HSE06@PBE gives zinc-blende ZnS [F-43m] (+2% uniaxial strain along [110], other dimensions held) a theoretical bandgap of 3.3 eV. Measurements on unstrained ZnS (sphalerite, F-43m) find a band gap of 3.6 eV (at Γ). GGA-PBEsol gives rock-salt scandium monoantimonide [Fm-3m, No. 225] (biaxial ε∥ = +0.5%, (110) plane) a ρ(300 K) of 16 micro-ohm cm. GGA-PBE predicts that WSiC2 [P3m1, No. 156] (remark: doubtful: it includes the strain energy of another functional's geometry) has a formation energy from the elements of 0.2 eV/atom. GGA-PBEsol gives Ta2RuCu [I4/mmm] a lattice parameter along the a axis of 3.973 Å, a lattice constant c of 7.579 Å, a crystallographic density Dx of 14.61 g/cm³ and a mean NN distance of 2.745 Å. PET-OMat-S (machine-learned potential) gives rock-salt calcium monoselenide a direction-averaged lattice contribution to the thermal conductivity at 300 K of 13.05 W/m-K and an average κL at 300 K (isotopically pure) of 14.14 W/m-K. GGA-PBEsol predicts that SrZn2As2 [P-3m1, No. 164] (same cell size and shape as SrZn2P2) has a theoretical min. direct gap of 0.640 eV. PET-MAD-S 1.6 (machine-learned potential) gives NaCl-type hafnium monocarbide a Hill shear modulus of 176.5 GPa, a polycrystalline Young's modulus (Hill) of 417.7 GPa, an elastic stiffness c11 of 494.1 GPa, an elastic stiffness c12 of 82.85 GPa, an elastic stiffness c44 of 159.3 GPa and a Poisson's ratio (Voigt–Reuss–Hill average) of 0.183. Experiment gives it a shear modulus of 195 GPa (B1 NaCl, 298 K), a Young's modulus of 424.4 GPa (NaCl type, 298 K, sample density 11.94 g/cm3, not fully dense), a C11 of 500 GPa (B1 NaCl, 298 K), a C12 of 114 GPa (B1 NaCl, 298 K), a C44 of 180 GPa (B1 NaCl, 298 K) and a Poisson's ratio of 0.17 (298 K, approximate value). r²SCAN predicts that zinc-blende Si0.5Ge0.5 has a theoretical min. direct gap of 2.127 eV. r²SCAN gives Mg3PbS4 [Pm-3m] a crystallographic density Dx of 4.159 g/cm³, a mean NN distance of 2.732 Å, a lattice parameter along the a axis of 5.463 Å, an average bond length from Pb to its 6 closest atoms of 2.732 Å and an average bond length from Mg to its 6 closest atoms of 2.732 Å. HSE06+D3(BJ) predicts that BeZnSeTe [P3m1] (-0.5% biaxial strain in the (0001) plane) has a theoretical bandgap of 2.4 eV. DFT-LDA predicts that Pb2MgS2Se [P-3m1, No. 164] (remark: doubtful: the gap is so narrow that the bands may be crossed or inverted) has a theoretical min. direct gap of 0.618 eV. GGA-PBEsol predicts that LuAuGe [P63mc] (at 4 GPa) (remark: doubtful) has a density of states N(E) averaged over approximately EF ± 0.2 eV of 0.141 states/eV per atom. GGA-PBEsol gives Pd2AuSbSn [P3m1, No. 156] a density of states N(E) averaged over approximately EF ± 0.2 eV of 0.391 states/eV per atom, an elastic stiffness c11 of 153.8 GPa, an elastic stiffness c12 of 124.2 GPa, an elastic stiffness c13 of 98.23 GPa, an elastic stiffness c33 of 183.6 GPa and an elastic stiffness c44 of 1.58 GPa. MACE-MPA-0 (machine-learned potential) gives TaMo2N3 [P-62m] a Hill shear modulus of 170.3 GPa, a polycrystalline Young's modulus (Hill) of 448.1 GPa, an elastic stiffness c11 of 607.8 GPa, an elastic stiffness c12 of 289.5 GPa, an elastic stiffness c13 of 258.0 GPa and an elastic stiffness c33 of 843.1 GPa. GGA-PBEsol gives YMg2B6 [R-3m, No. 166] a crystallographic density Dx of 3.593 g/cm³, a mean NN distance of 2.059 Å, a lattice parameter along the a axis of 5.424 Å, a lattice constant c of 11.01 Å, an average bond length from Y to its 12 closest atoms of 2.579 Å and an average bond length from Mg to its 12 closest atoms of 2.575 Å. GGA-PBEsol gives hcp Al [P63/mmc] a bulk modulus K of 78 GPa. When Al (Fm-3m) is measured, the bulk modulus is 70 GPa. PET-OMAD-S (machine-learned potential) gives Li2AgGe [F-43m, No. 216] a mean atomic volume of 15 Å3/atom. In the lab, Li2AgGe (R-3m) shows a volume of 15.20 Å³/atom (150 K, diffraction). r²SCAN gives CsCl-type rubidium chloride (same cell size and shape as CsCl) a theoretical bandgap of 5.2 eV. Measurements on unstrained RbCl (NaCl type, Fm-3m) find a band gap of 8.2 eV. optB86b-vdW predicts that C15 LaIr2 has a theoretical bandgap of 0.0 eV. When it is measured, the band gap is 0 eV (a metal, no gap). GGA-PBEsol predicts that ScGaN2 [R-3m] has a mean atomic volume of 10 Å3/atom. GGA-PBEsol predicts that trigonal trimagnesium diantimonide has a lattice parameter along the a axis of 4.554 Å, a lattice constant c of 7.189 Å, a crystallographic density Dx of 4.069 g/cm³, a mean NN distance of 2.876 Å, a shortest Mg–X distance (X in the first shell) of 2.824 Å and a longest Mg–neighbour distance in the first coordination sphere of 3.247 Å. Experimentally, it has a = 4.573, c = 7.229 Å (trigonal A-type La2O3 structure, 298 K) and a density of 3.99 g/cm³. PBEsol on HSE06 bands with spin–orbit coupling predicts that AlBN2 [P3m1, No. 156] has a spherically averaged electron mobility μn (300 K) of 134.2 cm²/Vs, a mobility of electrons within the basal plane at T = 300 K of 95.81 cm²/Vs, an electron mobility parallel to c at 300 K of 211.0 cm²/Vs, a mean electron mobility in the plane of strain at 300 K of 153.4 cm²/Vs and a cross-plane electron mobility (normal to the strained plane, 300 K) of 95.81 cm²/Vs. r2SCAN+SOC predicts that HfTaCu2 [P-6m2, No. 187] has a density of states N(E) averaged over approximately EF ± 0.2 eV of 0.804 states/eV per atom and a Fermi velocity averaged over the Fermi surface of 2.928 10⁵ m/s. PBE+D3(BJ) predicts that NaCl-type lithium iodide has a mean atomic volume of 26 Å3/atom. Experimentally, it has a volume of 27.00 Å³/atom (diffraction). LDA (VWN)+SOC gives L21 ZrCu2In a density of states N(E) averaged over approximately EF ± 0.2 eV of 0.334 states/eV per atom and a Fermi velocity averaged over the Fermi surface of 6.835 10⁵ m/s. DFT-LDA predicts that InAl2N3 [I-4m2] has an effective mass of electrons of 0.21 m_e. GGA-PBEsol predicts that WTiN [Pmn21] has a theoretical bandgap of 0.0 eV. DFT-LDA gives zinc-blende CdSe [F-43m] (-2.4% uniaxial strain along [001]) an orientationally averaged effective hole mass (harmonic average) of 0.127 m_e, an E(ε) − E(0) of 1.236 meV atom⁻¹ and an axial stress under uniaxial loading (tensile positive) of -0.570 GPa. Experiment gives unstrained CdSe (P63mc) a hole mass of 0.6 m_e (density-of-states). r²SCAN gives half-Heusler TiNiSi (at 10 GPa) a mean atomic volume of 13 Å3/atom. As measured, TiNiSi (Pnma) at ambient pressure has a volume of 13.19 Å³/atom (diffraction). SevenNet-l3i5 (machine-learned potential) gives ThCr2Si2-type BaRu2As2 [I4/mmm] a mean atomic volume of 22 Å3/atom. r²SCAN predicts that VTiNbN3 [I4mm, No. 107] has a crystallographic density Dx of 6.644 g/cm³, a mean NN distance of 2.064 Å, a lattice parameter along the a axis of 3.013 Å, a lattice constant c of 12.87 Å and an avg. NN distance at the V site (6 neighbors) of 2.146 Å. GGA-PBEsol gives zinc(II) selenide a mean atomic volume of 22 Å3/atom. Experiment gives ZnSe (F-43m) a volume of 22.55 Å³/atom (diffraction).